InAuNiSn in P3m1, trigonal, (112̄0) surface, 6.3 Å thick film | vdW-DF2 | WF: 4.40 eV
CoAg₂Cu in P4mm, tetragonal | DFT (PBE) | magnetic moment: 0.41 Bohr magnetons per atom
TaWMo₂S₅Se₃ in Pm, monoclinic | DFT-LDA (remark: doubtful) | electronic DOS in a window of about ±0.4 eV centered on the Fermi energy: 0.255 states/eV per atom
Li8H6O6BrCl in Pm | SevenNet-0 (machine-learned potential) | transverse elastic wave velocity in the polycrystal: 2.493 km/s | Debye temperature (elastic): 360.4 K
ScIn₃Ga₂Al₂O₁₂ in R3, rhombohedral | MACE-MPA-0+D3(BJ) (machine-learned potential) | c44: 79.37 GPa | maximum zone-centre phonon frequency ω_max of the modelled cell: 667.0 1/cm | ΔE_mix vs. R3 In₂GaAlO₆ and R3 Sc₂GaAlO₆: 5.023 meV atom⁻¹ | νH: 0.287 | polycrystalline P-wave velocity: 6.876 km/s | transverse elastic wave velocity in the polycrystal: 3.757 km/s
ordered Sc₀.₈Al₀.₂N in C2/m, monoclinic, (100) surface, 13.6 Å thick film | DFT (PBE) | surface energy γ: 3.31 J/m2
corundum-type In2O3 in R-3c, (0001) surface, 7.3 Å film | HSE06@PBE | valence band maximum below the vacuum level: 7.88 eV; vs measured: In2O3 (Ia-3): ionisation energy 8.15 eV
TiSi₂C₃ in P6₃mc, hexagonal | DFT (PBE) | heat of formation: -0.16 eV atom⁻¹
Zr₄AlPb in P6̄m2, hexagonal, (112̄0) surface, 7.5 Å thick film | DFT (PBEsol) | average distance from each atom to its closest neighbor: 2.875 Å | height difference between the highest and lowest nuclei in the film: 5.901 Å | minimum interatomic distance: 2.789 Å
SrAu₂O₄ in I4₁/a, tetragonal | MACE-MPA-0 (machine-learned potential) | mean atomic volume: 14.7 Å3/atom; vs measured: volume 13.88 Å³/atom (diffraction)
TlI in Cmcm, sheet, 1 layer | DFT-LDA | EA: 2.72 eV; vs measured: TlI (Cmcm): electron affinity 3 eV
FeNiB₂ in Pmn2₁, orthorhombic, S_B (next to 2 B, 3 Fe and 4 Ni), 1 out of 16 | DFT (PBE) | a-axis lattice constant: 3.066 Å | length of lattice vector b: 5.391 Å | c lattice constant: 3.950 Å | average distance from the dopant site to its 9 nearest neighbors: 2.171 Å | volume change per atom: 3.191 %